Calculated properties

According to vdW-DF-C09, CsKS (P4/nmm, #129) has a theoretical widest gap in the density of states around E$_F$ of 2.272 eV and a theoretical highest occupied to lowest unoccupied eigenvalue gap of 2.272 eV. According to HSE06, Au substituting for Al in ZnAl2O4 spinel (Fd-3m) (1 in 16) has a theoretical widest gap in the density of states around E$_F$ of 2.488 eV, a theoretical highest occupied to lowest unoccupied eigenvalue gap of 2.488 eV, a total spin magnetic moment of the cell of 2 μ_B and a maximum atom-resolved spin moment of 0.943 μ_B. According to vdW-DF-C09, a Mo-for-Ag substitution in silver dicyanamide (AgC$_2$N$_3$) (Pnma, #62) (substitution level 1/8) (remark: doubtful) has a theoretical widest gap in the density of states around E$_F$ of 0.736 eV. At the HSE06 level, the neutral P vacancy (next to 2 Ga and 2 In) in ordered In$_{0.25}$Ga$_{0.75}$P$_{0.5}$As$_{0.5}$ (Pmm2, #25) (32 atoms/cell) (remark: doubtful: a hybrid seldom loses a moment, so this one has probably kept a false state from its start) shows a theoretical widest gap in the density of states around E$_F$ of 0.811 eV, a theoretical highest occupied to lowest unoccupied eigenvalue gap of 0.000 eV, a total spin magnetic moment of the cell of 0.000 μ_B and a maximum atom-resolved spin moment of 0.000 μ_B. According to revPBE0, a Cd-for-Ge substitution in orthorhombic copper germanate (substitution level 1/6) (remark: not the ground state; doubtful) has a theoretical widest gap in the density of states around E$_F$ of 2.628 eV. Experimentally, undoped CuGeO3 (Pmma) has an optical gap of 3.5 eV (roughly, at an unstated temperature, from the absorption edge). At the r2SCAN+rVV10 level, magnesium manganite (MgMn$_2$O$_4$) (Fddd, #70) shows a theoretical widest gap in the density of states around E$_F$ of 1.388 eV and a theoretical highest occupied to lowest unoccupied eigenvalue gap of 1.388 eV. At the HSE06 level, Al substituting for Sn in LiNbOsSn (F-43m) (12.5% Al) shows a theoretical widest gap in the density of states around E$_F$ of 0.755 eV and a theoretical highest occupied to lowest unoccupied eigenvalue gap of 0.000 eV. According to HSE06, the neutral Se vacancy (site 3 of 6) in Ag$_3$In$_2$GaSe$_6$ (C2, #5) (24 atoms/cell) has a theoretical widest gap in the density of states around E$_F$ of 1.456 eV and a theoretical highest occupied to lowest unoccupied eigenvalue gap of 1.456 eV. At the HSE06 level, InAl3As4 (Pmm2) shows a theoretical widest gap in the density of states around E$_F$ of 2.001 eV and a theoretical highest occupied to lowest unoccupied eigenvalue gap of 2.001 eV. According to HSE06, BeCdHgS$_3$ (P3m1, #156) has a theoretical widest gap in the density of states around E$_F$ of 1.836 eV and a theoretical highest occupied to lowest unoccupied eigenvalue gap of 1.836 eV. At the r2SCAN level, a Mn-for-Sn substitution in strontium orthostannate (Sr$_2$SnO$_4$) (P4$_2$/ncm, #138) (substitution level 1/4) shows a theoretical widest gap in the density of states around E$_F$ of 2.034 eV and a theoretical highest occupied to lowest unoccupied eigenvalue gap of 2.034 eV. In experiments on undoped Sr2SnO4 (Cmce), the optical gap is 4.6 eV (roughly, at an unstated temperature, by optical absorption). According to DSH, tin(II) oxalate (SnC$_2$O$_4$) (C2/c, #15) has a theoretical widest gap in the density of states around E$_F$ of 5.280 eV and a theoretical highest occupied to lowest unoccupied eigenvalue gap of 5.280 eV.